Computed values

Calculations on orthorhombic Ge1 Si1 (space group Imm2, no. 44) with DFT-LDA yield a transverse speed of sound in a polycrystal of 3.910 km/s and an elastic Debye temperature of 469.1 K.
Calculations on cubic HfNbC2 (hafnium niobium carbide) (space group Fd-3m, no. 227) with MACE-MPA-0 (machine-learned potential) yield a transverse speed of sound in a polycrystal of 4.333 km/s and an elastic Debye temperature of 626.3 K.
Calculations on BaGeO3 (space group Amm2) with DFT (PBE) yield a transverse speed of sound in a polycrystal of 2.285 km/s and an elastic Debye temperature of 306.9 K.
With DFT (r2SCAN), we obtain for B2 WMo (space group Pm-3m, no. 221) a transverse speed of sound in a polycrystal of 3.132 km/s and an elastic Debye temperature of 414.4 K.
Calculations on orthorhombic intermetallic RhCo (space group Imma, no. 74) with SevenNet-l3i5 (machine-learned potential) yield a transverse speed of sound in a polycrystal of 2.830 km/s and an elastic Debye temperature of 405.4 K.
Calculations on γ-Y2Si2O7 with r2SCAN+rVV10 yield a transverse speed of sound in a polycrystal of 4.008 km/s and an elastic Debye temperature of 570.1 K.
With DFT (PBE), we obtain for monoclinic intermetallic TiNbMo2 (space group C2/m, no. 12) a transverse speed of sound in a polycrystal of 2.556 km/s and an elastic Debye temperature of 337.6 K.
Calculations on Si-III with spline MEAM (force field) yield a transverse speed of sound in a polycrystal of 6.280 km/s and an elastic Debye temperature of 810.0 K. Measurements on Si (Ia-3) find a Debye temperature of 517 K (polycrystal, calorimetric, low-temperature heat capacity). Measurements on Si (Fd-3m) find a transverse speed of sound of 5.34 km/s.